First-principles data

Within PET-OMat-S+D3(BJ) (machine-learned potential), chalcopyrite copper aluminum diselenide is found to have a volume of 21 Å³/atom. As measured, it has a volume of 21.54 Å³/atom (diffraction).
Within GW (G0W0@PBE), AlB₅N₆ in No. 156 is found to have a calculated smallest direct gap of 6.206 eV.